DFT results

According to HSE06, Li2CuClBr2 (P3m1) has a theoretical Eg of 4.04 eV. According to PBE, SrPtSb (P-6m2) (+1.5% biaxial strain in the (0001) plane, other dimensions held) has a lowest optical phonon frequency at Γ (imaginary shown as negative) of 67.61 cm-1. At the PBEsol+D3(BJ) level, orthorhombic CsSrCl₃ (Cmcm, orthorhombic) (under biaxial strain of +1.5% in the (100) plane, other dimensions fixed) (remark: doubtful: it relaxed to a cell whose proportions differ from the given one's by over 8%) shows a conduction-band effective mass of 0.69 m_0. According to EAM (force field), tetragonal FeCoPtNi₅ (P4/mmm, tetragonal) (remark: without LO-TO splitting) has a maximum zone-center phonon frequency (no LO-TO splitting) of 308 cm-1. At the CHGNet 0.3.0 (machine-learned potential) level, Ga5PAs4 (R3m) (-1% biaxial strain in the (0001) plane) shows a strain energy of 0.801 meV atom⁻¹ and a mean in-plane normal stress in the tension-positive convention of -0.590 GPa. According to HSE06, lacunar spinel V₄GaSe₈ (F-43m, cubic) has a net magnetization of 0.38 μB/atom. When V4GaSe8 (rhombohedral distorted lacunar spinel, R3m) is measured, the saturation moment per atom is 0.06538 μB (1.8 K, SQUID magnetometry). At the PBE level, tetragonal Er₂CoGa₈ (P4/mmm, tetragonal) shows a lattice parameter along the a axis of 4.222 Å and a lattice constant c of 11.07 Å. In the lab, it shows a = 4.195, c = 10.96 Å (Ho2CoGa8 type). At the TPSS level, hexagonal Pd₂Ge (P6₃/mmc, hexagonal) (using the Ni₂Ge cell parameters) shows a theoretical Eg of 0.00 eV. At the PBE level, trigonal CdZn₅S₄Se₂ (P3m1, trigonal) (+0.8% [1-100] uniaxial strain) shows a lattice parameter along the a axis of 3.989 Å, a lattice constant c of 19.53 Å, a calculated density of 4.500 g/cm3, an avg. NN distance rNN of 2.389 Å, a shortest Se–neighbor distance in the first coordination shell of 2.460 Å and a longest Se–X distance (X = first-shell neighbor) of 2.665 Å. At the r2SCAN level, Ge8S2Se5Te (Pm) (-1% uniaxial strain along [100]) shows a harmonic mean of the directional hole effective masses of 0.459 m_0. At the LDA level, α-BeCl₂ (biaxially strained by -1% in the (100) plane) shows a theoretical Eg of 6.25 eV. At the PBEsol level, orthorhombic ScAlN₂ (Pna2₁, orthorhombic) shows an E_form of -1.59 eV per atom. At the PBEsol level, rhombohedral Hg₂TeS (R-3m, rhombohedral) shows a V/N of 23.7 Å³ per atom. According to rigid-ion Morse (force field), tetragonal Ba₂CaTi₃O₉ (P4/mmm, tetragonal) has a V/N of 12.4 Å³ per atom. According to LDA, InB7N8 (Cm) (remark: doubtful: it includes the strain energy of another functional's geometry) has an E_form of -1.09 eV per atom. At the r2SCAN level, In2NSb (P3m1) shows an electronic DOS in a window of about ±0.2 eV centered on the Fermi energy of 0.353 states/eV per atom and a mean Fermi velocity ⟨vF⟩ of 4.634 10⁵ m/s. At the PET-MAD-S 1.6 (machine-learned potential) level, Zr4GeAs7 (Pm) shows a compression modulus of 103 GPa. According to PBE, orthorhombic Ag₆ZnSi (Pmm2, orthorhombic) (under biaxial strain of +2.25% in the (001) plane, other dimensions fixed) has an avg. NN distance rNN of 2.823 Å, a shortest Zn–neighbor distance in the first coordination shell of 2.790 Å and a longest Zn–X distance (X = first-shell neighbor) of 3.043 Å. At the MACE-MPA-0 (machine-learned potential) level, NbW2Si6 (C222) (remark: without LO-TO splitting) shows a maximum zone-center phonon frequency (no LO-TO splitting) of 425 cm-1. At the HSE06 level, trigonal CdHgSeTe (P3m1, trigonal) shows a theoretical Eg of 0.16 eV. According to PBE, orthorhombic ZnSiN₂ (Pna2₁, orthorhombic) (biaxially strained by +1% in the (010) plane) has a strain energy of 2.524 meV atom⁻¹ and a mean in-plane normal stress in the tension-positive convention of 3.866 GPa. According to PBE, orthorhombic GeSiO₄ (Fmmm, orthorhombic) (at p = 4 GPa) has a conduction-band effective mass of 0.55 m_0. According to GW (G0W0 from LDA), rutile MgF2 (P42/mnm) (started as Pnnm) has a theoretical minimum vertical band gap of 12.14 eV. Measurements on it find a band gap of 12.0 eV. At the PBE level, TiNbCo6 (P4/mmm) (-2% uniaxial strain along [001]) shows a theoretical Eg of 0.00 eV. According to PBEsol, rhombohedral YTlO₃ (R32, rhombohedral) (remark: without LO-TO splitting) has a maximum zone-center phonon frequency (no LO-TO splitting) of 547 cm-1. At the LDA level, orthorhombic Sn₅C₃Ge₂ (Imm2, orthorhombic) shows a V/N of 19.2 Å³ per atom. According to r2SCAN+rVV10, rock-salt TiC has a compression modulus of 268 GPa. In the lab, it shows a bulk modulus of 240 GPa. At the PBE level, rhombohedral In₄Au₃P₇ (R3m, rhombohedral) shows a V/N of 24.2 Å³ per atom. According to PET-OMAD-S (machine-learned potential), half-Heusler TiPtGe (F-43m, cubic) (+1.6% [001] uniaxial strain) has a V/N of 17.3 Å³ per atom. At the PBE level, defect chalcopyrite ZnAl₂Se₄ shows a lowest optical phonon frequency at Γ (imaginary shown as negative) of 80.38 cm-1. At the LDA level, monoclinic NiPS₃ (C2/m, monoclinic) (+0.5% [100] uniaxial strain) (remark: doubtful: the gap is so narrow that the bands may be crossed or inverted) shows a theoretical minimum vertical band gap of 0.390 eV. Experimentally, unstrained NiPS3 (monoclinic, C2/m) has a band gap of 1.6 eV (approximate). According to PBEsol, Cd3SeTe2 (P63mc) has an E_form of -0.42 eV per atom.